How well do first-principles methods describe Bi3B5O12 (Pnma)?

Volume. Calculations give 11.54 Å³/atom with HSE06+D3 and 11.6 Å³/atom with r2SCAN+rVV10. Experiment gives 11.72 Å³/atom (diffraction).